Simulation summary

1. Na₂La₂SbCl₅ in I4/mmm: PET-OMat-S+D3(BJ) (machine-learned potential) formation energy per atom -1.91 eV/atom
2. Hf6Bi2P in P-62m: MACE-MPA-0 (machine-learned potential) elastic stiffness coefficient c44 89.83 GPa, Hill-averaged Poisson ratio 0.294, longitudinal wave velocity of the polycrystalline aggregate 4.072 km/s, aggregate shear-wave velocity VS 2.199 km/s, elastic-constant Debye temperature TD 264.1 K
3. HBr phase III in Cmc21, +2.4% biaxial strain in the (001) plane: r2SCAN+D3(BJ) harmonic mean of the directional hole effective masses 1.319 m₀, strain energy per atom 0.542 meV atom⁻¹, average of the two in-plane principal stresses (tension taken as positive) 0.219 GPa
4. Y₁₂AlSn₃ in P4/mmm, shear strain of +3.38% between the [110] and [001] directions: r2SCAN meta-GGA near-Fermi-level density of states (DOS, window half-width ≈ 0.4 eV) 1.264 states/eV per atom, strain energy per atom 3.381 meV atom⁻¹, shear stress τ 1.132 GPa
5. TiW2Mo4Al in R3m, R3m order with 50% unlike pairs: optB88-vdW (remark: doubtful: it includes the strain energy of another functional's geometry) relative energy taking the R-3m atomic ordering with 100% unlike-species pairs as zero 12.79 meV atom⁻¹
6. LaZnGe in P6₃/mmc: PBEsol+SOC near-Fermi-level density of states (DOS, window half-width ≈ 0.2 eV) 0.724 states/eV per atom
7. InGa₆As₇ in R3m, biaxially strained by -0.8% in the (0001) plane: r2SCAN meta-GGA average volume per atom 23.3 Å3/atom
8. changchengite (IrBiS), under uniaxial strain of -3.6% in the [001] direction, other dimensions fixed: r2SCAN+D3(BJ)+SOC (remark: doubtful) harmonic mean of the directional hole effective masses 0.376 m₀
9. TiPt₂S₂Se₄ in P-3m1, biaxially strained by +1% in the (0001) plane: vdW-DF3-opt2 near-Fermi-level density of states (DOS, window half-width ≈ 0.2 eV) 0.345 states/eV per atom
10. C₃₀H₂₀ in P-1: HISS (remark: doubtful) me* 4.94 m₀
11. TaCoSi in R-3m: DFT (PBEsol) B0 196 GPa
12. Pd₂AuMg in P4₂/mmc, under uniaxial strain of +1.5% in the [110] direction, other dimensions fixed: r2SCAN meta-GGA near-Fermi-level density of states (DOS, window half-width ≈ 0.4 eV) 0.277 states/eV per atom, strain energy per atom 2.401 meV atom⁻¹, stress along the uniaxial loading direction (positive for tension) 3.235 GPa
13. Ni₃GeSe₄ in Pc: DFT (PBEsol) formation energy per atom -0.20 eV/atom
14. CaCrCoC₂ in I-4m2, up-up-down spin configuration: HSE06 hybrid DFT (remark: doubtful) net magnetization 0.09 μB per atom
15. C₂Cl₄N₃Bi in Cmcm: rVV10 average volume per atom 20.5 Å3/atom
16. Ir₃Fe₃Cu₂ in Cmmm, biaxially strained by -3.6% in the (001) plane: r2SCAN meta-GGA net magnetization 1.37 μB per atom
17. HfTiVTe₆ in P3m1, (0001) biaxial strain, ε∥ = +1.6%, ε⊥ = 0: PBEsol+DMFT maximum long-time d-shell magnetic moment in the paramagnetic phase 1.620 Bohr magnetons, highest instantaneous on-site magnetic moment of the d electrons 2.330 Bohr magnetons, quasiparticle mass enhancement 2.423
18. Cs3RbK2Bi2 in P3m1: HSE06 hybrid DFT density ρ 3.831 g cm⁻³, ⟨dNN⟩ 3.836 Å, a-axis lattice constant 6.367 Å, c lattice constant 12.11 Å, mean bond length between the Bi site and its 11 nearest neighbours 4.022 Å
19. chalcopyrite AgGaSe₂, at 4 GPa: revPBE0 theoretical minimum direct band gap 2.303 eV; vs expt.: AgGaSe2 (I-42d) at ambient pressure: band gap 1.79 eV
20. rocksalt TiC: TM near-Fermi-level density of states (DOS, window half-width ≈ 0.2 eV) 0.143 states/eV per atom
21. ZnIn₃AsTe₄ in P1, P1-ordered, unlike-pair fraction 44%: r2SCAN meta-GGA average volume per atom 33.1 Å3/atom
22. CaCu₃PdZn₂ in Fmm2, biaxially strained by +1.6% in the (001) plane: DFT (PBEsol) near-Fermi-level density of states (DOS, window half-width ≈ 0.2 eV) 0.368 states/eV per atom, strain energy per atom 3.863 meV atom⁻¹, average of the two in-plane principal stresses (tension taken as positive) 2.616 GPa
23. RuIrCo in P3m1: DFT (PBEsol) near-Fermi-level density of states (DOS, window half-width ≈ 0.2 eV) 1.057 states/eV per atom, spin polarization around the Fermi energy -0.15 %, largest on-site spin moment 1.534 Bohr magnetons, magneto-crystalline anisotropy energy per atom (positive values indicate an easy axis) 0.248 meV atom⁻¹, MCA energy density (+ easy axis, − easy plane) 3.113 MJ/m³, μ_orb of the most magnetic element 0.087 Bohr magnetons
24. Rb2AgNiF6 in Fm-3m: r2SCAN meta-GGA formation energy per atom -2.37 eV/atom
25. Sn2SSeTe2 in P3m1: rev-vdW-DF2 near-Fermi-level density of states (DOS, window half-width ≈ 0.2 eV) 0.561 states/eV per atom
26. MnNi2Li in Fm-3m, on the lattice of MnPd2Li: MS-B86bl net magnetization 1.28 μB per atom
27. AsSeF in P6₃mc: DFT (PBEsol) ε(0) 77.2
28. Mg3ZnCd2S4Se2 in P1: r2SCAN meta-GGA me* 0.22 m₀
29. Nb₈Fe in I4/mmm: r2SCAN meta-GGA average volume per atom 17.1 Å3/atom
30. SnSeTe in P3m1, same cell size and shape as PtSeTe: r2SCAN+rVV10 near-Fermi-level density of states (DOS, window half-width ≈ 0.2 eV) 0.362 states/eV per atom, average band velocity magnitude at EF 8.427 10⁵ m/s
31. C22H12Te4 in P-1: r2SCAN+D3(BJ) B0 11 GPa
32. GePbC2 in P3m1: r2SCAN+rVV10 formation energy per atom 0.99 eV/atom